Calculated properties

NbTi5C6 [P-3m1], +1.5% [0001] uniaxial strain
functional: PET-MAD-S 1.6 (machine-learned potential)
lowest ω_opt(Γ) (< 0 if imaginary): 104.6 cm-1

3R-WS2 [R3m], at 0.5 GPa
functional: r2SCAN+D3(BJ)
lowest ω_opt(Γ) (< 0 if imaginary): 301.0 cm-1
average lattice thermal conductivity at 300 K: 132.3 W/(m·K)
phonon thermal conductivity κ_ph in the plane normal to c at 300 K: 196.3 W/(m·K)
lattice thermal conductivity parallel to c (300 K): 4.442 W/(m·K)
mean phonon thermal conductivity κ_ph at 300 K, excluding phonon-isotope scattering: 183.8 W/(m·K)
experimental value: WS2 (P63/mmc) at ambient pressure: thermal conductivity = 53 W/(m K) (bilayer), thermal conductivity = 124 W/(m K) (in the basal plane, 295 K), thermal conductivity = 2.9 W/(m K) (along c, 295 K, frequency-domain thermoreflectance)

CdAt2 [R-3m], at 2 GPa
functional: rVV10
lowest ω_opt(Γ) (< 0 if imaginary): 41.00 cm-1

ordered MgS0.25Te0.75 [Cm], (001)-plane biaxial strain: +2%, cell clamped out of plane
functional: DFT-PBEsol
lowest ω_opt(Γ) (< 0 if imaginary): 43.52 cm-1
mean clamped-ion dielectric constant: 5.389
isotropically averaged refractive index n(λ → ∞): 2.321

Co4Ga3Ge [P4/mmm]
functional: PET-OMat-S (machine-learned potential)
lowest ω_opt(Γ) (< 0 if imaginary): 73.16 cm-1

MnRh2Al3 [P4/mmm], +1.5% biaxial strain in the (001) plane
functional: DFT-PBEsol
lowest ω_opt(Γ) (< 0 if imaginary): 120.1 cm-1

wurtzite BP [P63mc], -0.8% uniaxial strain along [11-20]
functional: GFN1-xTB (tight binding)
lowest ω_opt(Γ) (< 0 if imaginary): 191.5 cm-1

NbZrTa2Ge2 [I4mm]
functional: DFT-PBEsol
lowest ω_opt(Γ) (< 0 if imaginary): 104.3 cm-1